Computed values

We ran r2SCAN on BaTcO₃ in Pm-3m, No. 221 and found that its theoretical electronic band gap is 1.47 eV.
We ran r2SCAN on lithium magnesium orthosilicate in P2/c, No. 13 and found that its volume is 8.1 Å^3/atom. In experiments on Li2MgSiO4 (P21/c), the volume is 10.51 Å³/atom (diffraction).
When Ge2W5As2Te10 in P3m1 is calculated with HSE06, the theoretical smallest direct gap is 1.20 eV.
When Mg₅Ir₂Pt in I4₁/amd, No. 141 is calculated with r2SCAN, the magnetic moment per atom is 0.00 μB/atom.
When Hf₂AsI₂ in R-3m, No. 166 is calculated with PBE, the magnetic moment per atom is 0.00 μB/atom.
We ran r2SCAN+U on Ba₂CoNbO₆ in P4/mbm, No. 127 and found that its volume is 13.5 Å^3/atom.
We ran r2SCAN+rVV10 on Rb₄BiBr₃ in I4₁/acd, No. 142 and found that its volume is 41.1 Å^3/atom.
When Na₃CoO₃ in P-1, No. 2 is calculated with r2SCAN, the theoretical smallest direct gap is 1.29 eV.
We ran r2SCAN on SrPtP in P6₃/mmc, No. 194 and found that its heat of formation is -1.24 eV/atom.
We ran r2SCAN on ScCoIr₂B₂ in Cmmm, No. 65 and found that its shear modulus of elasticity is 141.4 GPa and its Young's modulus E is 360 GPa.
We ran PBE on Tm2WO6 in P42/mnm and found that its volume is 13.3 Å^3/atom.
We ran PBE on LuCuTe₂ in P3m1, No. 156 (compare: mixture) and found that its volume per atom (PBE) is 27.81 Å^3/atom and its GGA-PBE formation energy E_form is -0.806 eV/atom.
We ran r2SCAN on SrLaNi₂O₆ in R32, No. 155 and found that its magnetic moment per atom is 0.10 μB/atom.
When Ho3Hg in Pmc21 is calculated with r2SCAN (remark: 4f moments left out), the maximum local magnetic moment is 0.04 Bohr magnetons, the μ_0M_s is 0.02 T and the abs((N_↑ − N_↓)/(N_↑ + N_↓)) at E_F is 3 %.
When KCdSb in P6₃/mmc, No. 194 is calculated with r2SCAN+rVV10, the volume is 33.5 Å^3/atom.
When CoFeCrO₄ in Imma, No. 74 is calculated with r2SCAN+U, the D_calc is 5.17 g/cm^3 and the E_hull (compound itself excluded from the hull) is 10 meV atom⁻¹.
When FeRuAl₂ in I4/mmm, No. 139 is calculated with r2SCAN, the D_calc is 6.70 g/cm^3, the E_hull (compound itself excluded from the hull) is 109 meV atom⁻¹, the cohesive energy of the solid is 5.01 eV/atom and the electronic density of states at the Fermi level N(E_F) is 0.65 per eV per atom.
When beryllium metaphosphate in P4₃2₁2, No. 96 is calculated with PBE0, the theoretical electronic band gap is 8.70 eV.
We ran r2SCAN+rVV10 on CsPdCl₃ in Ibam, No. 72 and found that its bulk modulus B is 17 GPa.
When Mg₃TeSe₂ in R3m, No. 160 is calculated with HSEsol, the heat of formation is -1.26 eV/atom.
We ran PBE on LiSr₂TcO₆ in I4/m, No. 87 and found that its heat of formation is -2.19 eV/atom.
When Cs₃Mn₂F₉ in C2, No. 5 is calculated with r2SCAN+U+rVV10, the D_calc is 4.44 g/cm^3 and the E_hull (compound itself excluded from the hull) is 51 meV atom⁻¹.
When LiAgF₄ in I-4, No. 82 is calculated with r2SCAN, the heat of formation is -1.82 eV/atom.
We ran r2SCAN on BeAl2GeO6 in Pmn21 and found that its bulk modulus B is 222 GPa.